Simulation summary

Formula	Space group	System	Functional	Remark	Result	lab value
ZnNb2C	P63/mmc	-	DFT (PBEsol)	-	atomic volume 14 Å3/atom	-
K2MnCl4Br2	I4/mmm	+1.2% biaxial strain in the (001) plane	MACE-MPA-0 (machine-learned potential)	-	strain energy per atom 0.512 meV/atom; mean in-plane stress σ_∥ (positive = tensile) 0.236 GPa	-
Al2RuW	Ama2	-	r2SCAN+D3(BJ)-ATM	doubtful	N(E) within ~0.2 eV of E_F 0.513 states/eV per atom	-
Rh5Ta3	Amm2	on the lattice of Mo3Rh5	HSE12	doubtful: the average over energy may be far from the value at the Fermi level itself, and can even change the other way	N(E) within ~0.2 eV of E_F 0.413 states/eV per atom	-
CdI2-type ZrTe2	-	+3% uniaxial strain along [11-20]	BEEF-vdW	-	N(E) within ~0.2 eV of E_F 0.275 states/eV per atom; average Fermi velocity 3.823 10⁵ m/s; strain energy per atom 4.803 meV/atom; longitudinal stress in uniaxial tension (+) or compression (−) 1.654 GPa	-
AgAuNb	Cmme	-	r2SCAN meta-GGA	-	heat of formation -0.1 eV atom⁻¹	-
Ag4HfSc	P4/mmm	-	r2SCAN meta-GGA	-	N(E) within ~0.2 eV of E_F 0.423 states/eV per atom; polarization-averaged intraband plasma energy 3.201 eV; intraband plasma frequency ω_p (E ∥ ab) 3.718 eV; mean ρ_0 × λ over crystal directions 20.52 10⁻¹⁶ Ω m²; basal-plane ρλ 14.81 10⁻¹⁶ Ω m²	-
SnCd3Se4	I-42m	on the lattice of Cd3ZnSe4	PET-OMAD-S (machine-learned potential)	without LO-TO splitting	highest Γ-point phonon frequency 230 cm⁻¹	-
Ca2AlTaO6	Fm-3m	on the lattice of Sr2AlTaO6	GAM	without LO-TO splitting	highest Γ-point phonon frequency 810 cm⁻¹	-
PtCa3O4	I4/mmm	-	SOGGA11	-	elastic tensor component C11 265.1 GPa; elastic tensor component C12 119.0 GPa; elastic tensor component C13 2.73 GPa; elastic tensor component C33 136.7 GPa; elastic tensor component C44 -239.0 GPa	-
Hf6CNO	P312	-	MACE-MPA-0 (machine-learned potential)	-	Voigt–Reuss–Hill shear modulus 91.02 GPa; VRH Young's modulus 235.4 GPa; highest Γ-point phonon frequency of the simulation cell 494.4 cm⁻¹; excess enthalpy over a mechanical mixture of P-31m Hf6N2O and P-31m Hf6C2O 1.754 meV/atom; Poisson's ratio (Voigt–Reuss–Hill average) 0.293; v_L (polycrystal) 4.865 km s⁻¹	-
ScYNiSiO6	R3	-	PBEsol+SOC	-	largest local spin magnetic moment μ_spin 1.535 Bohr magnetons; maximum on-site orbital magnetic moment (absolute value) 0.135 Bohr magnetons	-
Tl2FBr	R-3m	-	SevenNet-l3i5 (machine-learned potential)	-	heat of formation -1.3 eV atom⁻¹	-
GeSeS	P2/m	-	rVV10	-	lowest q = 0 optical phonon frequency ν_opt (minus sign if imaginary) 75.04 cm⁻¹	-
Co2MnNiB2	Fmm2	+0.75% shear strain between [001] and [100]	PBEsol+DMFT	-	maximum long-time d-shell magnetic moment in the paramagnetic phase 2.616 Bohr magnetons; largest unscreened (instantaneous) d-shell local moment 3.021 Bohr magnetons	-
SnSe	P3m1	-	r2SCAN+rVV10	-	atomic volume 30 Å3/atom	SnSe (Fm-3m): volume 27.27 Å³/atom (diffraction)